Simulation summary

orthorhombic SrMgH4 (space group No. 36) by r2SCANh => enthalpy of formation -0.5 eV atom⁻¹
rhombohedral NaNiVF6 (space group No. 146) by r2SCAN+U => total magnetic moment per atom 0.0 Bohr magnetons per atom
tetragonal KCo2Se2 (space group No. 139) by r²SCAN => maximum on-site magnetic moment 0.63 Bohr magnetons, volume magnetization μ_0M 0.14 T; vs expt.: ordered moment 0.72 μB (single crystal, for Co, SQUID-VSM magnetisation)
cubic PaIn3 (space group No. 221) by r²SCAN => cell volume per atom 25 Å³ per atom
monoclinic ordered K0.5Na0.5AlS2 (space group No. 4) by r2SCAN+rVV10 => lowest zone-center optical phonon frequency 42 cm-1, maximum phonon frequency ω_max at the Gamma point (no NAC) 479 cm-1
monoclinic PdSnS2 (space group No. 15) by r2SCAN+rVV10 => cell volume per atom 23 Å³ per atom
Ba3Zr3O6N2 (space group P4/mmm) by r²SCAN => theoretical minimum direct band gap 1.93 eV
orthorhombic CsGaTeSe (space group No. 71) by HSE => theoretical minimum direct band gap 2.33 eV
YIr2Si2 (space group I4/mmm) by r²SCAN => crystallographic density D_x 10.73 g/cm3, atomisation energy per atom 6.72 eV atom⁻¹, density of states at the Fermi level 0.35 per eV per atom
rhombohedral MgPtO3 (space group No. 148) by r²SCAN => cell volume per atom 11 Å³ per atom
tetragonal Cs2AlClF4 (space group No. 140) by r²SCAN => theoretical minimum direct band gap 4.52 eV
orthorhombic Li9Pd2O4F5 (space group No. 71) by HSE => theoretical VBM–CBM gap 3.8 eV
tetragonal CaSi3 (space group No. 139) by r²SCAN => bulk modulus K 62 GPa
hexagonal V2Fe5 (space group No. 191) by GGA-PBE => maximum on-site magnetic moment 1.52 Bohr magnetons, volume magnetization μ_0M 0.02 T, magnitude of the spin polarisation of the Fermi-level density of states 27 %
cubic Ta3Os (space group No. 225) by GGA-PBE => cell volume per atom 17 Å³ per atom
KCuZrS3 (space group Cmcm) by r²SCAN => total magnetic moment per atom 0.0 Bohr magnetons per atom
cubic Cs2CeF6 (space group No. 225) by r²SCAN => total magnetic moment per atom 0.0 Bohr magnetons per atom
orthorhombic Cs2Pd3Se4 (space group No. 69) by r²SCAN => total magnetic moment per atom 0.0 Bohr magnetons per atom
triclinic Na3TlCeO5 (space group No. 2), nonmagnetic calculation by r²SCAN => crystallographic density D_x 5.95 g/cm3, atomisation energy per atom 4.41 eV atom⁻¹
Tl2Zr(BO3)2 (space group P63) by r2SCAN+rVV10 => cell volume per atom 15 Å³ per atom
orthorhombic BaZrTeSe2 (space group No. 62) by HSE => theoretical VBM–CBM gap 0.6 eV
orthorhombic CrCoB2 (space group No. 26) by GGA-PBE => crystallographic density D_x 6.75 g/cm3, atomisation energy per atom 5.79 eV atom⁻¹, density of states at the Fermi level 0.58 per eV per atom
monoclinic KSb (space group No. 14) by r2SCAN+rVV10 => total magnetic moment per atom 0.0 Bohr magnetons per atom
trigonal Zr2TiS6 (space group No. 162) by r2SCAN+D4 => cell volume per atom 22 Å³ per atom